First-principles data

[GGA-PBE] Ge3Si (space group R-3m, #166): cell parameter a = 4.016 Å, c-axis lattice parameter = 39.32 Å, D_calc = 4.462 g/cm^3, mean nearest-neighbour distance = 2.438 Å, shortest Si–neighbor distance in the first coordination shell = 2.364 Å, longest center-to-vertex distance in the Si coordination polyhedron = 2.449 Å
[GGA-PBE] Sn4GeSi3 (space group Pm, #6), -2% uniaxial strain along [010]: cell parameter a = 7.515 Å, unit cell dimension b = 4.203 Å, c-axis lattice parameter = 7.562 Å, D_calc = 4.668 g/cm^3, mean nearest-neighbour distance = 2.561 Å, shortest Si–neighbor distance in the first coordination shell = 2.441 Å
[GGA-PBE] SrCa3Hg2Sn2 intermetallic (space group P-4m2, #115): cell parameter a = 5.535 Å, c-axis lattice parameter = 7.733 Å, D_calc = 5.932 g/cm^3, mean nearest-neighbour distance = 3.351 Å, shortest Sn–neighbor distance in the first coordination shell = 3.332 Å, longest center-to-vertex distance in the Sn coordination polyhedron = 4.032 Å
[GGA-PBEsol] smithsonite (zinc(II) carbonate) (space group R-3c, #167): cell parameter a = 4.665 Å, c-axis lattice parameter = 14.88 Å, D_calc = 4.454 g/cm^3, mean nearest-neighbour distance = 1.456 Å, shortest Zn–neighbor distance in the first coordination shell = 2.105 Å, longest center-to-vertex distance in the Zn coordination polyhedron = 2.105 Å; vs experiment: a = 4.653, c = 15.026 Å (smithsonite), density = 4.4 g/cm³ (smithsonite)
[PBE+U] Gd3Fe11B4 (space group P6/mmm): cell parameter a = 5.086 Å, c-axis lattice parameter = 10.08 Å
[GGA-PBEsol] Na3AgS2 (sodium silver sulfide) (space group Ibam, #72), +0.5% biaxial strain in the (001) plane: cell parameter a = 6.388 Å, unit cell dimension b = 12.50 Å, c-axis lattice parameter = 6.871 Å, D_calc = 2.917 g/cm^3, mean nearest-neighbour distance = 2.560 Å, shortest S–neighbor distance in the first coordination shell = 2.360 Å; vs experiment: Na3AgS2 (Ibam): a = 6.38, b = 12.581, c = 6.896 Å (diffraction, on the paper's own axes)
[GGA-PBE] Heusler VMn2Al (space group Fm-3m) (remark: doubtful): cell parameter a = 5.812 Å, D_calc = 6.353 g/cm^3, mean nearest-neighbour distance = 2.517 Å; vs experiment: a = 5.897 Å (L2_1 Heusler, polycrystal, 298 K, annealed, X-ray diffraction)
[GGA-PBE] chalcopyrite copper indium selenide (space group I-42d, #122): cell parameter a = 5.860 Å, c-axis lattice parameter = 11.79 Å, D_calc = 5.515 g/cm^3, mean nearest-neighbour distance = 2.494 Å, shortest Se–neighbor distance in the first coordination shell = 2.441 Å, longest center-to-vertex distance in the Se coordination polyhedron = 2.653 Å; vs experiment: a = 5.782, c = 11.564 Å (chalcopyrite), density = 5.77 g/cm³ (chalcopyrite)
[GGA-PBE] EuMg2Sb2 (europium magnesium antimonide) (space group P-3m1, #164), at 6 GPa: cell parameter a = 4.563 Å, c-axis lattice parameter = 7.286 Å, D_calc = 5.613 g/cm^3, mean nearest-neighbour distance = 2.862 Å, avg. NN distance at the Mg site (4 neighbors) = 2.796 Å; vs experiment: EuMg2Sb2 (trigonal CaAl2Si2-type, P-3m1) at ambient pressure: a = 4.653, c = 7.667 Å (single crystal, 6.6 K, single-crystal neutron diffraction)
[GGA-PBE] MgCd5S3Se3 (space group P3m1, #156), -0.5% biaxial strain in the (0001) plane: cell parameter a = 4.249 Å, c-axis lattice parameter = 20.93 Å, D_calc = 4.666 g/cm^3, mean nearest-neighbour distance = 2.570 Å, shortest S–neighbor distance in the first coordination shell = 2.464 Å, longest center-to-vertex distance in the S coordination polyhedron = 2.586 Å
[GGA-PBE] Sr2HfGeO6 (space group Fm-3m, #225): cell parameter a = 7.988 Å, D_calc = 6.807 g/cm^3, mean nearest-neighbour distance = 2.117 Å
[GGA-PBE] TiTaSiGe (space group Pmmm, #47): cell parameter a = 3.614 Å, unit cell dimension b = 4.663 Å, c-axis lattice parameter = 7.571 Å, D_calc = 8.578 g/cm^3, mean nearest-neighbour distance = 2.602 Å
[GGA-PBE] Nd2FeNi2Ge5 (neodymium iron nickel germanide) (space group Ibam, #72): cell parameter a = 9.868 Å, unit cell dimension b = 11.86 Å, c-axis lattice parameter = 5.936 Å
[GGA-PBE] Mo3W5N8 (molybdenum tungsten nitride) (space group C2/m, #12): cell parameter a = 9.893 Å, unit cell dimension b = 5.710 Å, c-axis lattice parameter = 5.767 Å, D_calc = 13.45 g/cm^3, mean nearest-neighbour distance = 2.183 Å, conventional unit cell angle β = 90.02 °
[r²SCAN] In2Ga3AlP6 (indium gallium aluminum phosphide) (space group Cm, #8), at 3 GPa: cell parameter a = 19.40 Å, unit cell dimension b = 3.597 Å, c-axis lattice parameter = 6.936 Å, D_calc = 4.598 g/cm^3, mean nearest-neighbour distance = 2.386 Å, shortest Al–neighbor distance in the first coordination shell = 2.372 Å
[GGA-PBEsol] In3AlN3Sb (space group Pmm2, #25): cell parameter a = 3.646 Å, unit cell dimension b = 7.272 Å, c-axis lattice parameter = 5.380 Å, D_calc = 6.230 g/cm^3, mean nearest-neighbour distance = 2.138 Å, shortest Al–neighbor distance in the first coordination shell = 1.935 Å
[GGA-PBE] TiMn2 Laves phase, +2% biaxial strain in the (0001) plane: cell parameter a = 4.824 Å, c-axis lattice parameter = 7.664 Å, D_calc = 6.785 g/cm^3, mean nearest-neighbour distance = 2.478 Å, shortest Ti–neighbor distance in the first coordination shell = 2.743 Å, longest center-to-vertex distance in the Ti coordination polyhedron = 2.943 Å; vs experiment: unstrained TiMn2 (hP12, P63/mmc): a = 4.82 Å
[GGA-PBEsol] TaNbMo2Ir4Si4 (space group Pm, #6), -2.4% biaxial strain in the (001) plane: cell parameter a = 6.154 Å, unit cell dimension b = 3.707 Å, c-axis lattice parameter = 7.324 Å, D_calc = 13.39 g/cm^3, mean nearest-neighbour distance = 2.439 Å, shortest Nb–neighbor distance in the first coordination shell = 2.605 Å
[r2SCAN+D3(BJ)] TaMoS2Te2 (space group P-6m2, #187): cell parameter a = 3.404 Å, c-axis lattice parameter = 13.20 Å, D_calc = 7.471 g/cm^3, mean nearest-neighbour distance = 2.596 Å
[GGA-PBEsol] MgPbO2 (magnesium lead oxide) (space group P4/nmm, #129), -1.6% uniaxial strain along [001]: cell parameter a = 3.981 Å, c-axis lattice parameter = 8.958 Å, D_calc = 6.163 g/cm^3, mean nearest-neighbour distance = 2.155 Å, shortest Mg–neighbor distance in the first coordination shell = 1.991 Å, longest center-to-vertex distance in the Mg coordination polyhedron = 1.991 Å
[r2SCAN+D3(BJ)] 3R-MoSSe (space group R3m, #160) (remark: doubtful): cell parameter a = 3.237 Å, c-axis lattice parameter = 18.94 Å
[r²SCAN] HfZr2TiO8 (hafnium zirconium titanium oxide) (space group P2/m, #10): cell parameter a = 4.784 Å, unit cell dimension b = 3.185 Å, c-axis lattice parameter = 9.578 Å, D_calc = 6.107 g/cm^3, mean nearest-neighbour distance = 2.037 Å, conventional unit cell angle β = 90.48 °
[r²SCAN] Co3Ni2Si10 (space group R-3m): cell parameter a = 3.765 Å, c-axis lattice parameter = 46.32 Å, D_calc = 5.038 g/cm^3, mean nearest-neighbour distance = 2.279 Å, shortest Co–neighbor distance in the first coordination shell = 2.240 Å, longest center-to-vertex distance in the Co coordination polyhedron = 2.327 Å
[GGA-PBE] Mo4Re2Fe7 intermetallic (space group R-3m, #166): cell parameter a = 4.735 Å, c-axis lattice parameter = 25.59 Å
[r²SCAN] NaBiTi2O6 (BNT) (space group Fm-3m, #225): cell parameter a = 7.730 Å, D_calc = 6.092 g/cm^3, mean nearest-neighbour distance = 2.093 Å; vs experiment: Na0.5Bi0.5TiO3 (alloy, rhombohedral perovskite, R3c): density = 6.01 g/cm³ (ceramic, X-ray density, powder XRD Rietveld)
[GGA-PBEsol] TaV2WSi4 (tantalum vanadium tungsten silicide) (space group Pmmm, #47), at 4 GPa: cell parameter a = 3.282 Å, unit cell dimension b = 4.348 Å, c-axis lattice parameter = 7.564 Å, D_calc = 8.908 g/cm^3, mean nearest-neighbour distance = 2.495 Å, avg. NN distance at the W site (12 neighbors) = 2.692 Å
[rev-vdW-DF2] Mn4SeTe3 (space group P4mm), +1% biaxial strain in the (001) plane: cell parameter a = 4.104 Å, c-axis lattice parameter = 11.95 Å, D_calc = 5.625 g/cm^3, mean nearest-neighbour distance = 2.592 Å, shortest Te–neighbor distance in the first coordination shell = 2.657 Å, longest center-to-vertex distance in the Te coordination polyhedron = 2.662 Å
[GGA-PBEsol] Pt2Pd2GeSi3 (space group Pm, #6), -2.4% biaxial strain in the (001) plane: cell parameter a = 5.466 Å, unit cell dimension b = 3.492 Å, c-axis lattice parameter = 6.182 Å, D_calc = 10.70 g/cm^3, mean nearest-neighbour distance = 2.420 Å, shortest Ge–neighbor distance in the first coordination shell = 2.465 Å
[r²SCAN] HfZr2TiN4 (hafnium zirconium titanium nitride) (space group P2/m, #10): cell parameter a = 5.485 Å, unit cell dimension b = 3.177 Å, c-axis lattice parameter = 5.519 Å, D_calc = 8.511 g/cm^3, mean nearest-neighbour distance = 2.223 Å, conventional unit cell angle β = 109.5 °
[GGA-PBE] fluorite-type AuGa2: cell parameter a = 6.204 Å, D_calc = 9.357 g/cm^3, mean nearest-neighbour distance = 2.686 Å; vs experiment: a = 6.07 Å (fluorite type (C1))
[GGA-PBEsol] Ni7AuIn4 (space group P-6m2): cell parameter a = 4.325 Å, c-axis lattice parameter = 10.52 Å, D_calc = 10.40 g/cm^3, mean nearest-neighbour distance = 2.517 Å, shortest Ni–neighbor distance in the first coordination shell = 2.497 Å, longest center-to-vertex distance in the Ni coordination polyhedron = 2.873 Å
[GGA-PBE] TmFe2Ni intermetallic (space group P63/mmc, #194): cell parameter a = 4.967 Å, c-axis lattice parameter = 16.56 Å